Calculated properties

crystal & symmetry & case & theory & remark & result & experiment \\
\hline
ZrSiS & P4/nmm & - & optB88-vdW & - & a-axis length 3.569 Å; c-axis lattice parameter 8.124 Å & a = 3.55, c = 8.07 Å (PbFCl type, X-ray diffraction) \\
zircon-type VYO4 & - & - & PBE0 & - & highest Γ-point phonon frequency including LO-TO splitting 993 cm-1 & - \\
orthorhombic PbSrO3 & Pnma & - & vdW-DF3-opt2 & - & formation energy per atom -1.92 eV/atom & formation enthalpy -949.4 kJ/mol (powder, 298.15 K, isoperibol solution calorimetry in 6M HCl) \\
Pt3Ho & Pm-3m & - & HSE06+D3 & - & a-axis length 4.004 Å & a = 4.064 Å (X-ray powder diffraction) \\
Re2O7 & P2_12_12_1 & - & DFT-PBE & it relaxed far from the starting structure & a-axis length 5.632 Å; unit cell dimension b 13.136 Å; c-axis lattice parameter 16.662 Å & a = 5.448, b = 12.508, c = 15.196 Å (diffraction, on the paper's own axes) \\
monoclinic VAg3O4 & - & - & r2SCAN+rVV10 & - & atomic volume 14.1 Å³/atom & volume 14.55 Å³/atom (153 K, diffraction) \\
PdK2Se10 & Pbam & - & r2SCAN+D4 & - & a-axis length 8.370 Å; unit cell dimension b 16.554 Å; c-axis lattice parameter 11.052 Å & - \\
Na2SiO3 & Cmc2_1 & - & DFT-r2SCAN & - & theoretical band gap 4.69 eV & - \\
Al3Pd2Sm & P6/mmm & - & vdW-DF3-opt2 & - & vL 5.38 km/s; transverse acoustic velocity 3.00 km/s; T_Debye 381 K & - \\
cubic BaF2 & - & - & r2SCAN+D3 & - & frequency of the q = 0 transverse optical mode 189 cm-1 & zone-centre TO phonon 188 cm⁻¹ \\
goslarite (ZnSO4·7H2O) & - & - & PBE0 & - & bulk modulus 25 GPa & - \\
Bi2Ge3O9 & P6_3/m & - & vdW-DF3-opt2 & - & a-axis length 6.980 Å; c-axis lattice parameter 9.968 Å & a = 7.006, c = 9.786 Å (diffraction) \\
Hg3Tl2Se4 & C2/c & - & BEEF-vdW & - & atomic volume 33.4 Å³/atom & volume 27.26 Å³/atom (293 K, diffraction) \\
half-Heusler PtYSb & - & - & r2SCANh & - & a-axis length 6.569 Å & a = 6.538 Å (MgAgAs type) \\
HgPt & P4/mmm & - & rVV10 & - & formation energy per atom 0.05 eV/atom & - \\
Mn2SiO4 & Pnma & - & revPBE & - & a-axis length 10.767 Å; unit cell dimension b 6.345 Å; c-axis lattice parameter 4.965 Å & a = 10.596, b = 6.257, c = 4.902 Å (diffraction, on the paper's own axes) \\
orthoferrite FeTmO3 & - & - & RPBE & - & ε(0) 55.1 & - \\
NbN & Fm-3m & at the r2SCAN geometry & RPA & - & energy of cohesion 6.92 eV/atom & cohesive energy 7.49 eV per atom (NaCl type) \\
VInO4-III & - & - & r2SCAN0 & - & bulk modulus 96 GPa & bulk modulus 69 GPa (powder, synchrotron X-ray diffraction in a diamond-anvil cell) \\
C54 TiSi2 & Fddd & - & DFT-HSE06 & - & a-axis length 4.811 Å; unit cell dimension b 8.216 Å; c-axis lattice parameter 8.420 Å & a = 4.8, b = 8.27, c = 8.55 Å (quoted from Rosenkranz and Frommeyer, on the paper's own axes) \\
InSmBa2Se5 & Cmc2_1 & - & DFT-HSE06 & - & atomic volume 30.8 Å³/atom & volume 29.67 Å³/atom (153 K, diffraction) \\
CsB3O5 & P212121 & on the r2SCAN structure & G0W0 from r2SCAN & - & theoretical smallest direct band-gap energy Eg,dir 8.89 eV & optical gap 7.42 eV (absorption edge) \\
Pr2Te4O11 & C2/c & - & DFT-r2SCAN & 4f levels left out & theoretical smallest direct band-gap energy Eg,dir 4.02 eV & - \\
cubic Tl2Cd2S3O12 & - & - & revPBE & - & a-axis length 10.774 Å & a = 10.374 Å (diffraction) \\
β-CdP2 & - & - & DFT-HSE06 & - & theoretical smallest direct band-gap energy Eg,dir 2.30 eV & band gap 2.02 eV (single crystal, 293 K) \\
triclinic WCuO4 & P-1 & - & r2SCAN+rVV10, Reuss's bound, as under hydrostatic pressure & - & bulk modulus 108 GPa & bulk modulus 139 GPa \\
Co3V & P6_3/mmc & - & rev-vdW-DF2 & - & spin moment per V atom 0.00 Bohr magnetons; spin moment per Co atom 0.00 Bohr magnetons & - \\
InSb-I & - & - & PBE0 & - & theoretical smallest direct band-gap energy Eg,dir 0.85 eV & band gap 0.16 eV \\
TiCaSiO5 & C2/c & - & DFT-r2SCAN & - & C33 257 GPa; C44 53.9 GPa; C66 72.0 GPa & - \\
bixbyite-type Tm2S3 & - & at the r2SCAN geometry & r2SCANh & 4f levels left out & theoretical band gap 3.22 eV & Tm2S3 (cubic): band gap 2.43 eV \\
AuGa2 & Fm-3m & - & DFT (LDA) & - & a-axis length 6.021 Å & a = 6.075 Å (fluorite type) \\
Heusler TiCo2Si & - & - & vdW-DF3-opt2 & - & net spin moment 0.49 μ_B/atom & saturation moment per atom 0.49 μB (L2_1 Heusler, 5 K, SQUID magnetometry) \\